Benchmark for U2Rh2In (P4/mbm)

Band gap: experiment: 0 eV (a metal, no gap) | calculated: rev-vdW-DF2+SOC 0.00 eV; WC 0.00 eV; BEEF-vdW 0.00 eV; r2SCAN 0.00 eV; LDA 0.00 eV; HSE06 0.00 eV; PBEsol 0.00 eV
Lattice constant c: experiment: 3.605 Å (X-ray diffraction) | calculated: PBEsol 3.478 Å
Lattice constant a: experiment: 7.553 Å (X-ray diffraction) | calculated: PBEsol 7.54 Å